{"formula": "YAcGaN3", "sg": "C2/c", "xc": "HSE06", "theoretical E_gap [eV]": 2.86}
{"formula": "RbBa₂Sr₂Ca₂H₅S₄", "sg": "I4/mmm, tetragonal", "case": "(110) face", "xc": "r2SCAN", "surface formation energy [J m-2]": 0.40}
{"formula": "K₂VTe₃O₁₂", "sg": "R-3m, rhombohedral", "xc": "r2SCAN+rVV10", "splitting between the lowest and next conduction bands at the conduction band minimum [eV]": 0.56, "minimum VB1–VB2 splitting over states near the VBM [eV]": 1.72, "hole effective mass in the lightest direction [m_0]": 6.63, "effective hole mass m_h* along the direction of largest mass [m_0]": 14.59, "abs(E_v↑ − E_v↓) [eV]": 1.76, "energy separation between the highest and second-highest valence bands at the VBM k-point [eV]": 1.78}
{"formula": "BaSrScGaSnO3", "sg": "P4/nmm", "case": "(100) surface", "xc": "r2SCAN", "electron work function [eV]": 2.48}
{"formula": "Nb₁₆Al₇C₈P", "sg": "P-6m2, hexagonal", "xc": "r2SCAN", "magnetization M [μB/atom]": 0.00}
{"formula": "titanium mercury carbide (Ti₃Hg₂C₂)", "sg": "R-3m, rhombohedral", "case": "(0001) face", "xc": "the study of adsorption in HSE06 (starting from r2SCAN's structures)", "E_ad of O using HSE06 [eV]": 2.03}
{"formula": "CsRbBa₃IrTa₃O₁₃", "sg": "Amm2, orthorhombic", "xc": "HSE06", "theoretical E_gap [eV]": 1.64}
{"formula": "monoclinic samaria", "case": "U: 5, valence: 3", "xc": "r2SCAN+U, with Sm³⁺ and U = 5 eV", "uppermost filled 4f level position calculated with r2SCAN + Hubbard U [eV]": -2.7, "bottom of the unoccupied 4f states (r2SCAN+U) [eV]": 3.2}
{"formula": "silver mercury tin telluride (Ag₂HgSnTe₄)", "sg": "P-42m, tetragonal", "xc": "r2SCAN+rVV10", "ρ [g/cm3]": 6.51, "E_compound − E_competing phases [meV per atom]": 38, "E_coh [eV per atom]": 2.69, "D(E_F) [per eV per atom]": 0.09}
{"formula": "TiSbTe", "sg": "P4/nmm, tetragonal", "case": "(111) face", "xc": "r2SCAN", "surface formation energy [J m-2]": 0.21}
{"formula": "Lu₃Ga₅O₁₂ (lutetium gallium garnet)", "sg": "Ia-3d, cubic", "xc": "HSE06", "theoretical smallest direct gap [eV]": 5.21, "measured": "optical gap 5.53 eV (295 K, absorption onset)"}
{"formula": "tantalum gallium selenide (Ta₃₂GaSe₇)", "sg": "P4mm, tetragonal", "case": "(001) face", "xc": "r2SCAN+rVV10", "surface formation energy [J m-2]": 0.33}
{"formula": "Tl2Sn2S5", "sg": "C2/c", "xc": "r2SCAN+rVV10", "ρ [g/cm3]": 5.72, "E_compound − E_competing phases [meV per atom]": 9, "E_coh [eV per atom]": 3.49, "measured": "density 5.73 g/cm³ (monoclinic, calculated from X-ray cell)"}
{"formula": "Sc₂Rh₃Al₉ intermetallic", "sg": "C2/c, monoclinic", "case": "elements: metals", "xc": "r2SCAN", "minimum site-exchange energy of two unlike atoms [eV]": 2.01}
{"formula": "SrLa₆Mn₄Fe₃GaO₂₄", "sg": "R3, rhombohedral", "xc": "HSE06", "formation enthalpy [eV per atom]": -2.56}
{"formula": "TiBe₃ intermetallic", "sg": "R-3m, rhombohedral", "case": "(02-21) face", "xc": "r2SCAN+rVV10", "surface formation energy [J m-2]": 2.80}